Computed values

According to CAM-B3LYP, ZnGeO3 (space group Amm2, #38) has a calculated E_g of 6.51 eV.
According to HSE, wurtzite MgTe (space group P63mc, #186) has a calculated E_g of 3.31 eV. Experimentally, it has a band gap of 3.49 eV (β, wurtzite, direct).
At the HSE06+D3(BJ) level, Zr2S3Se (space group Pm, #6) shows a calculated E_g of 0.65 eV.
At the rVV10 level, gamma-GaSe (+2% [1-100] uniaxial strain) (remark: doubtful: the gap is so narrow that the bands may be crossed or inverted) shows a calculated E_g of 0.14 eV. Experiment gives unstrained GaSe (R3m) a band gap of 2.1 eV (Photoluminescence).
At the HSEsol level, B5N2P2As (space group R3m, #160) shows a calculated E_g of 0.79 eV.
According to HSE, Cs3KGaI5 (space group P1, #1) has a calculated E_g of 3.96 eV.
At the HSE level, Zr2VC2N (space group P-3m1) shows a calculated E_g of 0.00 eV.
According to HSE, FeSi2 (space group P4/mmm) (-0.8% biaxial strain in the (001) plane) has a calculated E_g of 0.00 eV. When unstrained FeSi2 (orthorhombic β, Cmce) is measured, the band gap is 0.85 eV (298 K, direct).